Ga2Al2PAs3 (P-4m2) by SCAN -> calculated direct band gap 1.541 eV
In2Cu (#225), -0.8% strain applied along the [001] axis by DFT (PBEsol) (remark: without LO-TO splitting) -> top zone-centre optical mode 161 cm⁻¹
Lu2Mn5Zn12 (#166) by DFT (PBE) -> calculated lowest unoccupied minus highest occupied band energy on the Brillouin-zone sampling grid (can exceed the band gap, 0 if smaller than 0.1 eV) 0.00 eV
MnSnNP (#156) by MACE-MPA-0 (machine-learned potential) -> ΔHf 0.00 eV/atom
Hg2STe (P3m1), +2% biaxial strain in the (0001) plane, other dimensions held by r2SCANh (remark: doubtful: the k-mesh, or the interpolation on it, may be too coarse) -> calculated band-gap energy 0.27 eV
ScAlO3 (#15), P = 12 GPa by SevenNet-l3i5 (machine-learned potential) -> atomic volume 9.2 A^3/atom; vs measured: ScAlO3 (Pnma) at ambient pressure: volume 9.30 Å³/atom (293 K, diffraction)
In2GaN2Sb (#156) by SevenNet-l3i5 (machine-learned potential) (remark: without LO-TO splitting) -> top zone-centre optical mode 471 cm⁻¹
Pb4C3Ge (Amm2) by DFT (PBEsol) -> atomic volume 21.4 A^3/atom
CdZnO2 (#115), +1.5% [110]/[001] shear strain by WC -> E_strain 0.259 meV/atom, shear component of the stress tensor 0.460 GPa
anti-Ruddlesden–Popper Ca4As2O (#139) by HSE06 hybrid DFT -> calculated direct band gap 2.239 eV
Mg3P2 (#164) by r2SCAN meta-GGA -> low-frequency dielectric constant 20.4
MgGeO2 (#36) by GW (G₀W₀@PBE) -> calculated band-gap energy 2.91 eV
InB7N8 (Cmm2) by r2SCAN+rVV10 (remark: doubtful) -> hole effective mass (harmonic mean over directions) 0.681 m0
MoCo2B4 (#71) by DFT (PBE) -> N(E) within ~0.2 eV of EF 0.276 states/eV per atom
Mn2Ni4HgGe (#166) by SevenNet-l3i5 (machine-learned potential) -> elastic modulus C11 205.9 GPa, elastic modulus C12 110.0 GPa, elastic modulus C13 81.39 GPa, elastic modulus C33 158.0 GPa, elastic modulus C44 25.39 GPa
orthorhombic WTe2 by MACE-MPA-0 (machine-learned potential) (remark: doubtful: it includes the strain energy of another functional's geometry) -> ΔHf -0.13 eV/atom; vs measured: formation enthalpy -38 kJ/mol (single crystal, 298.15 K, fluorine combustion calorimetry)
Sb2Te3 (#166), +1% equibiaxial strain in (0001) by PBE+D3(BJ) -> atomic volume 31.7 A^3/atom; vs measured: unstrained Sb2Te3 (R-3m): volume 31.24 Å³/atom (diffraction)
ZnP2O6 (#9), uniaxial strain ∥ [010]: +1%, transverse dimensions constant by DFT (PBEsol) -> E_strain 0.108 meV/atom, uniaxial stress (tension positive) 0.732 GPa
NiAs-type TiS, +1.5% strain applied along the [11-20] axis by LAK -> N(E) within ~0.2 eV of EF 0.630 states/eV per atom, E_strain 1.181 meV/atom, uniaxial stress (tension positive) 1.971 GPa
CdHgSe2 (#115), -4.5% biaxial strain in (001), no Poisson relaxation by PET-OMat-S (machine-learned potential) -> E_strain 39.20 meV/atom, avg. in-plane stress (+ = tension) -5.107 GPa
ZnSnCSe (#24), -1.5% strain applied along the [010] axis by DFT (PBE) -> calculated band-gap energy 0.00 eV
WIrCoAl (#99) by DFT (PBEsol) (remark: without LO-TO splitting) -> top zone-centre optical mode 358 cm⁻¹
Al4SbP3 (P-43m) by r2SCAN meta-GGA (remark: without LO-TO splitting) -> top zone-centre optical mode 414 cm⁻¹
PbCdSSe (R3m), +3% biaxial strain in the (0001) plane by rev-vdW-DF2 -> atomic volume 25.7 A^3/atom
WMoS4, 2D sheet, under an in-plane biaxial strain of +0.5% by PBE0@PBE -> electron affinity 3.56 eV
Al5P2As2Sb (#119) by mBJ -> hole effective mass (harmonic mean over directions) 0.438 m0
LiMg6InO8 (P4/mmm) by DFT (PBE) -> unit cell dimension a 4.305 angstrom, unit-cell edge length c 8.681 angstrom, theoretical density 4.083 g/cc, mean nearest-neighbour distance 2.090 angstrom, shortest Mg–neighbor distance in the first coordination shell 2.000 angstrom, distance from Mg to its farthest first-shell neighbor 2.341 angstrom
SbFeO2F2 (C2/c) by DFT (PBEsol) (remark: doubtful) -> conduction-band effective mass 6.29 m0
c-ZrO2 by GW (G₀W₀@PBEsol) -> calculated band-gap energy 4.77 eV; vs measured: band gap 5.8 eV (cubic fluorite, indirect)
CoRhNiAl3 (P4mm) by r2SCAN meta-GGA (remark: doubtful: it includes the strain energy of another functional's geometry) -> ΔHf -0.80 eV/atom
PdPt2Si3 (#99) by DFT-LDA -> N(E) within ~0.4 eV of EF 0.181 states/eV per atom
RbBi (#123) by DFT (PBE) -> N(E) within ~0.2 eV of EF 0.393 states/eV per atom, mean Fermi speed 9.686 10⁵ m/s